DFT results

Compound	Symmetry	Case	Theory	Result	lab value
selenium dioxide	Pmc21	-	HSE06+D3	lattice constant a 5.071 Å; lattice constant b 4.503 Å; lattice constant c 7.806 Å; density 4.135 g/cm³; mean distance to the nearest neighbour 1.676 Å; shortest distance from O to its first shell of neighbours 1.617 Å	SeO2 (selenolite, P42/mbc): density 4.16 g/cm³ (calculated from X-ray cell)
Co3Si	P63/mmc	+3% uniaxial strain parallel to [0001]	r2SCAN	lattice constant a 4.861 Å; lattice constant c 4.026 Å; density 8.258 g/cm³; mean distance to the nearest neighbour 2.425 Å; shortest distance from Si to its first shell of neighbours 2.431 Å; longest distance from Si to its first shell of neighbours 2.456 Å	unstrained Co3Si (P63/mmc): a = 4.98, c = 4.07 Å (powder)
V2InC	P63/mmc	-	PBEsol	lattice constant a 2.985 Å; lattice constant c 13.43 Å; density 7.332 g/cm³; mean distance to the nearest neighbour 2.233 Å	-
COTe	R3m	under an applied pressure of 2 GPa	HSE06+D3	lattice constant a 6.354 Å; lattice constant c 6.084 Å; density 3.644 g/cm³; mean distance to the nearest neighbour 1.411 Å; shortest distance from O to its first shell of neighbours 1.157 Å; longest distance from O to its first shell of neighbours 1.157 Å	-
LaYO2Te	I4mm	(001) plane strained biaxially by -0.8%	HSE06	lattice constant a 3.980 Å; lattice constant c 12.90 Å; density 6.295 g/cm³; mean distance to the nearest neighbour 2.514 Å; shortest distance from Te to its first shell of neighbours 3.483 Å; longest distance from Te to its first shell of neighbours 4.399 Å	-
BaNa2GeSSe3	Cm	-	HSE06	lattice constant a 8.064 Å; lattice constant b 10.80 Å; lattice constant c 6.428 Å; density 3.966 g/cm³; mean distance to the nearest neighbour 2.528 Å; β of the conventional cell 128.3 °	-
BaCuAg2In	I4mm	-1.5% uniaxial strain parallel to [001]	r2SCAN	lattice constant a 4.979 Å; lattice constant c 9.786 Å; density 7.276 g/cm³; mean distance to the nearest neighbour 2.803 Å; shortest distance from Cu to its first shell of neighbours 2.618 Å; longest distance from Cu to its first shell of neighbours 2.667 Å	-
TiNbCu4Al2	P4/mmm	-1% biaxial strain in the (001) plane	r2SCAN	lattice constant a 2.814 Å; lattice constant c 27.46 Å; density 6.856 g/cm³; mean distance to the nearest neighbour 2.577 Å; shortest distance from Ti to its first shell of neighbours 2.706 Å; longest distance from Ti to its first shell of neighbours 2.814 Å	-
RuPt2NiAl4	Cmmm	(010) plane strained biaxially by -2%	r2SCAN	lattice constant a 5.624 Å; lattice constant b 12.47 Å; lattice constant c 3.009 Å; density 10.35 g/cm³; mean distance to the nearest neighbour 2.539 Å; shortest distance from Ru to its first shell of neighbours 2.534 Å	-
Zr2TiSe3Te3	P3m1	under an applied pressure of 3 GPa	r²SCAN+D3(BJ)	lattice constant a 3.740 Å; lattice constant c 18.51 Å; density 6.294 g/cm³; mean distance to the nearest neighbour 2.714 Å; shortest distance from Zr to its first shell of neighbours 2.651 Å; longest distance from Zr to its first shell of neighbours 2.871 Å	-
W2Ru5Ni	Amm2	(001) plane strained biaxially by +2%	r2SCAN	lattice constant a 4.385 Å; lattice constant b 5.551 Å; lattice constant c 9.215 Å; density 13.79 g/cm³; mean distance to the nearest neighbour 2.659 Å; shortest distance from Ni to its first shell of neighbours 2.669 Å	-
BaCo6As2	P4/mmm	+2.4% biaxial strain in the (001) plane	PBEsol	lattice constant a 3.778 Å; lattice constant c 9.472 Å; density 7.872 g/cm³; mean distance to the nearest neighbour 2.444 Å; shortest distance from As to its first shell of neighbours 2.317 Å; longest distance from As to its first shell of neighbours 2.317 Å	-
cadmium silicon phosphide	I-42d	(001) plane strained biaxially by -1.5%	HSE06	lattice constant a 5.608 Å; lattice constant c 10.67 Å; density 4.007 g/cm³; mean distance to the nearest neighbour 2.324 Å; shortest distance from Cd to its first shell of neighbours 2.548 Å; longest distance from Cd to its first shell of neighbours 2.548 Å	unstrained CdSiP2 (I-42d): a = 5.678 Å; unstrained CdSiP2 (chalcopyrite, I-42d): density 4 g/cm³
Ag3CuRu2	Amm2	(001) plane strained biaxially by -0.75%	r2SCAN	lattice constant a 4.635 Å; lattice constant b 2.700 Å; lattice constant c 14.77 Å; density 10.59 g/cm³; mean distance to the nearest neighbour 2.696 Å; shortest distance from Ru to its first shell of neighbours 2.689 Å	-
CrAu2	I4/mmm	-	PBEsol	lattice constant a 3.395 Å; lattice constant c 8.437 Å; density 15.22 g/cm³; mean distance to the nearest neighbour 2.765 Å	-
BaAs3	C2/m	-2% uniaxial strain parallel to [001]	r2SCAN	lattice constant a 10.26 Å; lattice constant b 7.872 Å; lattice constant c 5.976 Å; density 5.415 g/cm³; mean distance to the nearest neighbour 2.660 Å; shortest distance from Ba to its first shell of neighbours 3.272 Å	BaAs3 (C2/m): a = 10.162 Å (quoted crystal data, on the paper's own axes)
CrFeCo4Al2	R-3m	-	r2SCAN	lattice constant a 4.005 Å; lattice constant c 19.60 Å; density 7.272 g/cm³; mean distance to the nearest neighbour 2.441 Å	-
ZrCr2Ge2	I4/mmm	under an applied pressure of 7.5 GPa	PBEsol	lattice constant a 3.697 Å; lattice constant c 10.72 Å; density 7.715 g/cm³; mean distance to the nearest neighbour 2.473 Å; mean distance from the Zr site to its 16 nearest neighbours 3.063 Å	-
lanthanum tantalate	Cmc21	-	r2SCAN	lattice constant a 3.956 Å; lattice constant b 14.74 Å; lattice constant c 5.646 Å; density 7.747 g/cm³; mean distance to the nearest neighbour 2.024 Å	a = 3.948, b = 14.688, c = 5.679 Å (diffraction, on the paper's own axes)
Hg2Zn3Se4Te	R3m	under an applied pressure of 6 GPa	HSE06	lattice constant a 4.091 Å; lattice constant c 50.66 Å; density 7.062 g/cm³; mean distance to the nearest neighbour 2.476 Å; shortest distance from Hg to its first shell of neighbours 2.567 Å; longest distance from Hg to its first shell of neighbours 2.581 Å	-
CsCd4Bi3	P4/mmm	-1.2% uniaxial strain parallel to [110]	r2SCAN	lattice constant a 4.833 Å; lattice constant c 11.73 Å; density 7.334 g/cm³; mean distance to the nearest neighbour 3.115 Å; shortest distance from Cd to its first shell of neighbours 2.963 Å; longest distance from Cd to its first shell of neighbours 3.872 Å	-
Pd2Co3Ni2	R3m	(11-20) plane strained biaxially by -1%	PBEsol	lattice constant a 2.558 Å; lattice constant c 42.89 Å; density 10.30 g/cm³; mean distance to the nearest neighbour 2.454 Å; shortest distance from Co to its first shell of neighbours 2.395 Å; longest distance from Co to its first shell of neighbours 2.612 Å	-
tetragonal LaVO4	I41/amd	-	HSE06	lattice constant a 7.461 Å; lattice constant c 6.517 Å; density 4.648 g/cm³; mean distance to the nearest neighbour 1.832 Å; shortest distance from La to its first shell of neighbours 2.477 Å; longest distance from La to its first shell of neighbours 2.542 Å	a = 7.457, c = 6.548 Å (powder)
MgCdTe2	P-4m2	-	PBEsol	lattice constant a 4.580 Å; lattice constant c 12.89 Å; density 4.813 g/cm³; mean distance to the nearest neighbour 2.796 Å	-